SevenNet-l3i5 (machine-learned potential) predicts that RuCoSi₂ (space group P2₁, No. 4) has a volume of 12.2 Å3/atom. SevenNet-0 (machine-learned potential) gives SnPbHf2O6 (space group Amm2) (+1% biaxial strain in the (010) plane) a volume of 14.7 Å3/atom. DFT (PBEsol) gives selenospinel CuRh₂Se₄ (at 10 GPa) a volume of 17.7 Å3/atom. CHGNet 0.3.0 (machine-learned potential) gives ZrWMo₄N₆ (space group P3m1, No. 156) (-1.5% uniaxial strain along [1-100]) a volume of 10.5 Å3/atom. MACE-MPA-0 (machine-learned potential) predicts that diamond-cubic Ge (space group Fd-3m) has a volume of 23.4 Å3/atom. Measurements on it find a volume of 22.64 Å³/atom (298 K, diffraction). SevenNet-0 (machine-learned potential) predicts that NiSi (nickel monosilicide) (space group Pmmn, No. 59) (+1.2% biaxial strain in the (010) plane) (remark: doubtful: it relaxed to a cell whose proportions differ from the given one's by over 8%) has a volume of 11.7 Å3/atom. When unstrained NiSi (Pnma) is measured, the volume is 12.09 Å³/atom (diffraction). rev-vdW-DF2 gives Hf₂S₂SeTe (space group P3m1, No. 156) a volume of 24.5 Å3/atom. DFT (PBE) gives ZnSO4 (space group Pnma) (-2% biaxial strain in the (100) plane) a volume of 11.7 Å3/atom. In the lab, unstrained ZnSO4 (Pnma) shows a volume of 11.48 Å³/atom (diffraction). DFT (PBEsol) gives Ca₂LaNbO₆ (space group Fm3̄m, No. 225) a volume of 15.4 Å3/atom. DFT (PBEsol) gives MgPbZr₂O₆ (space group Pmm2, No. 25) a volume of 14.2 Å3/atom. PET-OMat-S (machine-learned potential) gives Cd₂CrO₄ (space group I4/mmm, No. 139) (at 5 GPa) a volume of 11.7 Å3/atom. GFN1-xTB (tight binding) gives SnSi₄C₅ (space group R3m, No. 160) (-1.5% biaxial strain in the (10-10) plane) a volume of 11.4 Å3/atom. DFT (PBE) gives ScLuO₃ (space group R3̄c, No. 167) a volume of 13.7 Å3/atom. PBEsol+D3(BJ) predicts that Ba₂ZrTiO₆ (space group P4/mmm, No. 123) (at 12 GPa) has a volume of 12.5 Å3/atom. DFT (PBE) gives zinc-blende tungsten carbide a volume of 13.0 Å3/atom. In the lab, WC (P-6m2) shows a volume of 10.32 Å³/atom (diffraction). rigid-ion Morse (force field) predicts that MgZn₂O₃ (space group Cm, No. 8) (+2% biaxial strain in the (001) plane) has a volume of 11.8 Å3/atom.